{"formula": "Y6MoO12", "sg": "R-3, no. 148", "xc": "HSE06", "calculated energy gap [eV]": 3.65}
{"formula": "Bi24PtSb7S48", "sg": "P1, no. 1", "xc": "HSE06", "calculated energy gap [eV]": 1.39}
{"formula": "MnOCl", "sg": "P21/m", "xc": "HSE06", "calculated energy gap [eV]": 2.31}
{"formula": "ZnScGaO4", "sg": "C2/m, no. 12", "xc": "HSE06", "calculated energy gap [eV]": 4.38}
{"formula": "Cd11Ga(CN2)12", "sg": "C2/m, no. 12", "xc": "B3LYP", "calculated energy gap [eV]": 0.00}
{"formula": "Gd12Ta3VO28", "sg": "C2/m, no. 12", "xc": "HSE06", "calculated energy gap [eV]": 3.14}
{"formula": "YIr2Si2", "sg": "I4/mmm, no. 139", "xc": "PBEsol", "calculated energy gap [eV]": 0.00, "observed": "YIr2Si2 (P4/nmm): band gap = 0 eV (a metal, no gap)"}
{"formula": "Ba3ZnO4", "sg": "R-3c", "xc": "r²SCAN", "calculated energy gap [eV]": 2.52}
{"formula": "La16RuO16Se3S8", "sg": "Cm, no. 8", "xc": "HSE06", "calculated energy gap [eV]": 2.04}
{"formula": "Bi2Sb2Te3Se3", "sg": "R3m", "xc": "HSE06+D3", "calculated energy gap [eV]": 0.37}
{"formula": "K2Pb2Te3", "sg": "I2_13, no. 199", "xc": "HSE06", "calculated energy gap [eV]": 1.38}
{"formula": "ZrVN", "sg": "P4/nmm", "case": "no spin", "xc": "r²SCAN", "calculated energy gap [eV]": 0.00}
{"formula": "Ca7MgZn8O16", "sg": "Cm", "xc": "r2SCANh", "calculated energy gap [eV]": 3.36}
{"formula": "magnesite (magnesium carbonate)", "sg": "R-3c, no. 167", "xc": "HSE06", "calculated energy gap [eV]": 7.18}
{"formula": "LiCu7P8N16", "sg": "I-4", "xc": "B3LYP", "calculated energy gap [eV]": 3.93}
{"formula": "Ag2Ga2Se3S", "sg": "C2, no. 5", "xc": "G0W0 with spin-orbit coupling", "calculated energy gap [eV]": 1.83}
{"formula": "ordered Ag2Te0.5Se2.5", "sg": "P-1, no. 2", "xc": "HSE06", "calculated energy gap [eV]": 0.52}
{"formula": "Sr5Ga6O14", "sg": "P21/c", "xc": "r2SCAN+rVV10", "calculated energy gap [eV]": 3.67}
{"formula": "potassium tellurite", "sg": "P-3, no. 147", "xc": "HSE06", "calculated energy gap [eV]": 4.76}
{"formula": "YTa(PO4)2(SeO4)", "sg": "Cc", "xc": "r²SCAN", "calculated energy gap [eV]": 3.38}
{"formula": "chalcopyrite copper indium diselenide", "sg": "I-42d, no. 122", "xc": "HSE06", "calculated energy gap [eV]": 0.78, "observed": "band gap = 1.02 eV (chalcopyrite)"}
{"formula": "OsAl31", "sg": "Pm-3m, no. 221", "xc": "r²SCAN", "calculated energy gap [eV]": 0.00}
{"formula": "Sr2Pd5As3", "sg": "Ibam, no. 72", "xc": "r²SCAN", "calculated energy gap [eV]": 0.00}
{"formula": "Na2Mg(SO3)2·2H2O", "sg": "P-1, no. 2", "xc": "r2SCAN+rVV10", "calculated energy gap [eV]": 5.54}
{"formula": "Ta2NbRe", "sg": "Fm-3m, no. 225", "xc": "r²SCAN", "calculated energy gap [eV]": 0.00}
{"formula": "Ag2Al2TeS3", "sg": "C2", "xc": "an optimally tuned hybrid with spin-orbit coupling", "calculated energy gap [eV]": 3.16}
{"formula": "SiTeS", "sg": "C2/m", "xc": "DD-RSH-CAM with spin-orbit coupling", "calculated energy gap [eV]": 2.82}
{"formula": "AlSiSe", "sg": "R-3m, no. 166", "xc": "HSE06", "calculated energy gap [eV]": 1.76}
{"formula": "ordered In2Se0.5S2.5", "sg": "Imma, no. 74", "xc": "DD-RSH-CAM with spin-orbit coupling", "calculated energy gap [eV]": 1.67}
{"formula": "Tb3NS3", "sg": "Pnma, no. 62", "xc": "HSE06", "remark": "4f levels left out", "calculated energy gap [eV]": 2.17}
{"formula": "CaGe2O5", "sg": "Pbam, no. 55", "xc": "r2SCANh", "calculated energy gap [eV]": 4.79}
{"formula": "Sr2GeSe4", "sg": "Ama2, no. 40", "case": "start: r²SCAN", "xc": "GW (G0W0@r2SCAN)", "calculated energy gap [eV]": 3.33, "observed": "band gap = 2.0 eV (optical)"}